{"compound": "germanium phosphide (GeP)", "space_group": "R3m", "system": "2D sheet, 1 monolayer", "method": "HSE06+D3(BJ)", "theoretical band gap [eV]": 2.18, "expt.": "bulk GeP (C2/m): band gap = 0.9 eV"}
{"compound": "MnCo2Al", "space_group": "Fm-3m", "system": "(110) surface, 8.0 Å film", "method": "GGA-PBEsol", "theoretical band gap [eV]": 0.00}
{"compound": "NbV2W9", "space_group": "Immm", "method": "HSE", "theoretical band gap [eV]": 0.00}
{"compound": "MoMnP₂(112̄0) surface", "space_group": "P6₃/mmc", "system": "8.0 Å thin film", "method": "GGA-PBEsol", "remark": "doubtful", "theoretical band gap [eV]": 0.00}
{"compound": "Ga₄Sc₂La(100) surface", "space_group": "Immm", "system": "10.2 Å thin film", "method": "r²SCAN", "theoretical band gap [eV]": 0.00}
{"compound": "ScIn₃O₆", "space_group": "R3̄", "method": "r²SCAN", "theoretical band gap [eV]": 2.48}
{"compound": "Pt2Se3Te", "space_group": "C2/m", "system": "sheet, 3 layers", "method": "mTASK", "theoretical band gap [eV]": 0.36}
{"compound": "YHOSe(010) surface", "space_group": "P2₁/m", "system": "13.8 Å thin film", "method": "HSE", "theoretical band gap [eV]": 3.38}
{"compound": "alpha-CV₂(001) surface", "system": "12.5 Å thin film", "method": "HSE", "theoretical band gap [eV]": 0.00, "expt.": "bulk VC0.5 (alloy, orthorhombic, Pbcn): band gap = 0 eV (a metal, no gap)"}
{"compound": "Mn₃RhTe₈", "space_group": "R3̄m", "method": "rVV10", "theoretical band gap [eV]": 0.00}
{"compound": "Al₂Cs₂P₂S(010) surface", "space_group": "C2/m", "system": "9.9 Å thin film", "method": "HISS+SOC", "theoretical band gap [eV]": 2.56}
{"compound": "Sn₂Hg₃RbCsS₈", "space_group": "P1", "method": "HISS+SOC", "theoretical band gap [eV]": 3.24}
{"compound": "In2HfO5", "system": "(001) film, about 11 Å thick (on the ordered crystal's own axes), with V for the outermost In", "method": "r²SCAN", "theoretical band gap [eV]": 0.88}
{"compound": "CuZr₂Si₄(001) surface", "space_group": "Cmcm", "system": "5.5 Å thin film", "method": "HSE", "theoretical band gap [eV]": 0.00}
{"compound": "Mo₂W₂NbS₁₀", "space_group": "Cm", "method": "r²SCAN", "theoretical band gap [eV]": 0.00}
{"compound": "Co₂IrSc₄", "space_group": "R3̄m", "method": "HSE", "theoretical band gap [eV]": 0.00}